{"formula": "double perovskite BiBr6Cs2Na", "xc": "r2SCAN+rVV10", "calculated density [g/cm³]": 4.46, "energy relative to competing phases [meV per atom]": 8, "energy of cohesion [eV atom⁻¹]": 2.97}
{"formula": "PRuSr2", "sg": "P4/nmm, No. 129", "xc": "DFT-r2SCAN", "enthalpy of formation [eV atom⁻¹]": -0.7}
{"formula": "delafossite-type copper tantalum nitride", "xc": "r2SCAN+rVV10", "enthalpy of formation [eV atom⁻¹]": -0.7}
{"formula": "Cl6GaTa", "sg": "R3, No. 146", "xc": "r2SCAN+rVV10", "volume [Å³ per atom]": 27}
{"formula": "La2NiO4", "sg": "Cmce, No. 64", "experiment": "band gap = 4.0 eV (charge-transfer gap from optical and X-ray absorption spectra)", "xc": "PBE+U", "calculated bandgap energy [eV]": 3.0}
{"formula": "alpha-MnAs", "sg": "P63/mmc", "experiment": "ordered moment = 3.5 μB (NiAs type, powder, for Mn, 130 K, magnetic form factor extrapolated to zero scattering vector, neutron diffraction), saturation magnetisation = 0.842 T (hexagonal)", "xc": "DFT-r2SCAN", "maximum atomic magnetic moment μ_max [μB]": 3.73, "spontaneous magnetization [T]": 1.23, "absolute spin polarisation at the Fermi level [%]": 8, "energy by which FM order is favored over the best competing order [meV per magnetic atom]": 71}
{"formula": "FeMnSe2", "sg": "P-4m2, No. 115", "xc": "DFT-r2SCAN", "magnetic moment per atom [Bohr magnetons per atom]": 2.2}
{"formula": "C2CoU", "sg": "P4/nmm, No. 129", "xc": "DFT-r2SCAN", "enthalpy of formation [eV atom⁻¹]": -0.2}